DFT results

With RPBE, we obtain for Li4SrSe2I2 (P4/mmm) (+2% uniaxial strain along [110], other dimensions held) an orientationally averaged effective hole mass (harmonic average) of 0.804 m_e, a total energy per atom referenced to zero strain of 1.522 meV atom⁻¹ and a uniaxial tensile stress (negative in compression) of 0.779 GPa. With GGA-PBE, we obtain for ordered Hf0.8Zr0.2C (I4/mmm) (+0.75% (001) biaxial strain) a D(E) averaged from about 0.2 eV below to about 0.2 eV above E_F of 0.135 states/eV per atom, a total energy per atom referenced to zero strain of 2.384 meV atom⁻¹ and an average in-plane stress (tensile positive) of 4.067 GPa. Calculations on CLYC (Cs2LiYCl6) (under uniaxial strain of -1.6% in the [001] direction) with GGA-PBE yield a total energy per atom referenced to zero strain of 0.409 meV atom⁻¹ and a uniaxial tensile stress (negative in compression) of -0.262 GPa. Calculations on InAl2As2Sb (Imm2) (under uniaxial strain of -3% in the [001] direction) with r²SCAN yield an electron effective mass of 0.10 m_e. Calculations on ordered Zr0.5Ti0.5N (P-3m1) (lattice parameters set to ZrMoN2 values) with MS2 yield a computed band gap of 0.00 eV. With GGA-PBE, we obtain for FeCoSi6P6 (P2_1) a lattice constant a of 5.927 Å, a lattice constant b of 5.741 Å, a lattice parameter c of 12.83 Å and a β angle of the conventional unit cell of 90.10 °. With GGA-PBEsol, we obtain for Sn5Si (P-3m1) a mass per unit volume of 5.342 g/cm³, an average nearest-neighbor distance of 2.711 Å, a lattice constant a of 4.504 Å, a lattice parameter c of 22.00 Å and an average Sn-site bond length (4 nearest neighbors) of 2.774 Å. Calculations on marcasite-type OsAs2 with GGA-PBEsol yield a cell volume per atom of 16.9 Å³ per atom. Experimentally, OsAs2 (Pnnm) has a volume of 16.66 Å³/atom (298 K, diffraction). Calculations on MnCo4Ni3 (P-4m2) (+1.6% biaxial strain in the (100) plane) with GGA-PBEsol yield a lattice parameter c of 7.054 Å, a mass per unit volume of 9.058 g/cm³, an average nearest-neighbor distance of 2.434 Å, a minimum distance from Co to its nearest neighbors of 2.416 Å, a d_max from Co to its first coordination shell of 2.546 Å and a strain along the (100) plane normal of -1.945 %. With GGA-PBE, we obtain for Hf2TiVO8 (P2/m) a cell volume per atom of 11.5 Å³ per atom. With GLLB-SC, we obtain for sinoite (Si2N2O) an orientationally averaged effective hole mass (harmonic average) of 2.672 m_e. Calculations on a 2D sheet of TiSnS4 (ε_biax = -1.2% in plane) with PW91 yield a work function of 6.35 eV. With r²SCAN, we obtain for anti-NiAs-type NbN (under uniaxial strain of +2% in the [0001] direction) a cell volume per atom of 11.0 Å³ per atom. Experimentally, unstrained NbN (P63/mmc) has a volume of 10.55 Å³/atom (diffraction). Calculations on Sc2BiAlO6 (P-6m2) with HSE yield a computed band gap of 2.92 eV. Calculations on InGaSeTe (R3m) with B3LYP (remark: doubtful: the step to a band edge, which was taken from another method's bands, may not hold here) yield a computed band gap of 0.42 eV. With PBE0@PBE, we obtain for CuPt-ordered Ga2PAs (R3m) (+2% uniaxial strain along [11-20]) a computed band gap of 1.95 eV. Experimentally, unstrained Ga2PAs (alloy, F-43m) has a band gap of 2.0 eV (300 K).